PBE+D3 run on wurtzite HgTe finished: bulk modulus = 39 GPa [experiment: HgTe (F-43m): bulk modulus 47.59 GPa]
EAM (force field) run on CoCuNiPt [Pmmm, #47] finished: bulk modulus = 189 GPa
DFT-PBEsol run on rock-salt VN [Fm-3m] finished: bulk modulus = 341 GPa [experiment: VN (B1, Fm-3m): bulk modulus 268 GPa (film on MgO substrate)]
PET-MAD-S 1.6 (machine-learned potential) run on Se2SnSr [Imma, #74] finished: bulk modulus = 48 GPa
vdW-DF-C09 run on cotunnite-type H2Sr finished: bulk modulus = 39 GPa [experiment: H2Sr (P63/mmc): bulk modulus 42.4 GPa (extrapolated to zero pressure from above about 7 GPa, at room temperature, by x-ray diffraction under compression, on a powder)]
DFT-PBEsol run on GaInNSb [R3m, #160] finished: bulk modulus = 71 GPa
GFN1-xTB (tight binding) run on MoS8TiW2 [Pmm2, #25] finished: bulk modulus = 56 GPa
PET-OMat-S (machine-learned potential) run on TiWZn6 [P4/mmm, #123] finished: bulk modulus = 116 GPa
DFT-PBE run on hcp Ni [P63/mmc] finished: bulk modulus = 196 GPa [experiment: Ni (Fm-3m): bulk modulus 187.6 GPa (0 K)]
DFT-PBEsol run on wurtzite InN [P63mc] finished: bulk modulus = 135 GPa [experiment: bulk modulus 140 GPa (wurtzite, 300 K, adiabatic, derived from measured elastic constants)]
PET-OMat-S (machine-learned potential) run on CNbZr2 [P63/mmc, #194] finished: bulk modulus = 137 GPa
DFT-PBE run on B2 LiPd finished: bulk modulus = 75 GPa